Computed values

Cs4AuHCl2 (space group P2/m), +1% uniaxial strain along [010]
functional: PET-MAD-S 1.6 (machine-learned potential)
E(ε) − E(0): 0.165 meV/atom
axial stress under uniaxial loading (tensile positive): 0.126 GPa

YPb$_{2}$ (space group Cmcm), under biaxial strain of -1.5% in the (100) plane
functional: HSEsol+SOC
average volume per atom: 26.8 Å^3/atom
observed: unstrained YPb2 (Cmcm): volume = 27.77 Å³/atom (diffraction)

Sc3Se2Te2 (space group C2/m)
functional: r2SCAN
ρ$_{calc}$: 4.987 g/cm³
mean nearest-neighbour (NN) spacing: 2.745 angstrom
unit cell dimension a: 13.66 angstrom
length of lattice vector b: 4.038 angstrom
lattice constant c: 6.849 angstrom
conventional unit cell angle β: 105.1 deg

Ca$_{2}$SrHf$_{2}$O$_{7}$ (space group I4/mmm)
functional: PBEsol
formation energy per atom: -3.26 eV atom⁻¹

anatase titania, uniaxial [110] strain of +1.5%
functional: HSE06
computed direct band gap: 3.923 eV
observed: unstrained TiO2 (anatase, I41/amd): smallest direct gap = 3.5 eV

Ba$_{2}$AuCu$_{2}$ (space group R$\bar{3}$m)
functional: PBEsol
lowest zone-centre optic mode frequency (negative when imaginary): 28.89 1/cm

BaAgI$_{3}$ (space group C2/m)
functional: r2SCAN
average high-frequency dielectric constant: 4.040
long-wavelength index of refraction (isotropic average): 2.010

Zn$_{2}$HfSnO$_{6}$ (space group R3)
functional: rev-vdW-DF2
remark: doubtful: it includes the strain energy of another functional's geometry
formation energy per atom: -2.22 eV atom⁻¹

ordered Rb$_{0.5}$K$_{2.5}$P (space group P3m1)
functional: PBEsol
remark: doubtful: the gap is so narrow that the bands may be inverted
directionally averaged hole effective mass (harmonic mean): 1.572 m₀

GaSiTe (space group C2/m)
functional: HSE06
computed E$_{gap}$: 1.16 eV

Pd2GeSi (space group Pmc21)
functional: HSE06
average volume per atom: 15.3 Å^3/atom

In$_{4}$N$_{3}$P (space group Pm)
functional: PET-MAD-S 1.6+D3(BJ) (machine-learned potential)
lowest zone-centre optic mode frequency (negative when imaginary): 69.16 1/cm

GaAl$_{2}$N$_{3}$ (space group P6$_{3}$mc)
functional: PBEsol
average volume per atom: 10.8 Å^3/atom

MgLiCuSnS4 (space group I-4), +1% biaxial strain in the (001) plane
functional: SevenNet-l3i5 (machine-learned potential)
average volume per atom: 22.0 Å^3/atom

Al$_{3}$PAs$_{2}$ (space group Pmm2), lattice fixed to that of Ga$_{3}$PAs$_{2}$
functional: N12
computed E$_{gap}$: 1.27 eV

Mg2SrS3 (space group P-3m1)
functional: PBEsol
formation energy per atom: -1.67 eV atom⁻¹